Simulation summary

Compound & Space group & System & Method & Remark & Calculated bandgap [eV] & experimental value \\
\hline
cubic MoNb (110) surface & Pm-3m & 9.1 Å film & GGA-PBEsol & - & 0.0 & - \\
NbWMo & Fmm2 & (010) surface, 9.0 Å film & GGA-PBE & - & 0.0 & - \\
Rh & - & thin (11-20)-oriented layer, about 8 Å thick, with Mo for the outermost Rh & GGA-PBEsol & - & 0.0 & - \\
trigonal Al$_{5}$GaN$_{6}$ (10-10) surface & P31m & 14.1 Å film & PBE0@PBE & - & 4.9 & - \\
orthorhombic BN & Fmm2 & - & LDA & - & 3.2 & BN (phase not stated): band gap 6.0 eV (indirect) \\
orthorhombic GeSiO$_{4}$ & Cmmm & - & PBE+D3(BJ) & - & 2.7 & - \\
YCu & Pm-3m & - & r²SCAN & - & 0.0 & band gap 0 eV (B2 (CsCl type), a metal, no gap) \\
SiGe & Pmma & (100) surface, 5.9 Å film, hydrogen-capped & HSEsol & - & 2.2 & Si0.5Ge0.5 (alloy, amorphous): optical gap 1.45 eV (film, hydrogenated a-Si,Ge:H, about 50 at.% Ge, glow discharge, Tauc plot) \\
RuHf & - & thin (110)-oriented layer, about 9 Å thick, with Al for the outermost Hf & GGA-PBE & - & 0.0 & - \\
Pd & Fm-3m & (111) surface, 13.7 Å film & GGA-PBE & - & 0.0 & bulk Pd (Fm-3m): band gap 0 eV (a metal, no gap) \\
rhombohedral ZnCdLi$_{2}$P$_{2}$ & R3m & - & GGA-PBEsol & - & 0.8 & - \\
Bi2Te3 & R-3m & sheet, 3 layers & rVV10 & - & 0.4 & Bi2Te3 (rhombohedral tetradymite, R-3m): band gap 0.14 eV (film, 10 layers, 300 K, ARPES) \\
monoclinic Bi$_{3}$SbTe$_{6}$ & Cm & - & PBE+D3(BJ) & doubtful: the gap is so narrow that the bands may be crossed or inverted & 0.1 & - \\
monoclinic NbTaY$_{2}$O$_{8}$ & P2 & - & GGA-PBEsol & - & 3.6 & - \\
NiZr & - & thin (010)-oriented layer, about 15 Å thick & GGA-PBE & - & 0.0 & - \\
trigonal Ti$_{3}$GeO$_{8}$ & P3m1 & - & HSE & - & 5.1 & - \\
PdGe & - & thin (001)-oriented layer, about 10 Å thick & WC & - & 0.0 & - \\
TiO$_{2}$-B (100) surface & - & 11.5 Å film & PBEsol+U & - & 3.2 & TiO2 (TiO2 (B), C2/m): band gap 3.0 eV (n-type) \\
Ge & - & - & r²SCAN & - & 0.4 & - \\
rhombohedral Sn$_{2}$GeSi (11-20) surface & R3m & 4.2 Å film, hydrogen-capped & r²SCAN & - & 1.9 & - \\
rhombohedral ZnCdTe$_{2}$ (11-20) surface & R3m & 8.9 Å film & PBE0@PBE & - & 3.1 & - \\
trigonal Sn$_{3}$Ge$_{6}$SeS$_{5}$Te$_{3}$ & P31m & - & GLLB-SC & - & 0.8 & - \\
Na3YCl6 & R-3 & (11-20) surface, 14.1 Å film & HSE06@PBE & - & 6.1 & - \\
GaAl4P5 & Cm & - & AM05 & - & 1.5 & - \\
monoclinic Zn$_{2}$Cd$_{2}$Se$_{3}$Te (010) surface & Cm & 4.2 Å film & PBE0@PBE & - & 4.0 & - \\
hexagonal ZrAl (11-20) surface & P-6m2 & 9.2 Å film & r²SCAN & - & 0.0 & bulk ZrAl (Cmcm): band gap 0 eV (metallic, no gap) \\
monoclinic GaInPAs (010) surface & Pm & 10.2 Å film & HSE06@PBE & - & 1.6 & - \\
CdHg2Te3 & - & (010) film, about 14 Å thick ({110} on the underlying cubic axes) & RPBE & - & 0.7 & - \\
LaC2 & - & (001) film, about 13 Å thick, with Ge for the outermost C & GGA-PBE & - & 0.0 & - \\
ZnWO4 & P2/c & (001) surface, 10.0 Å film & HSE06@PBE & - & 5.1 & - \\
monoclinic Bi$_{2}$Sb$_{6}$SeS$_{5}$Te$_{6}$ & Pm & - & HSE06@PBE & - & 0.9 & - \\
trigonal AlGaAs$_{2}$ & P3m1 & - & HSE06@PBE & - & 1.5 & - \\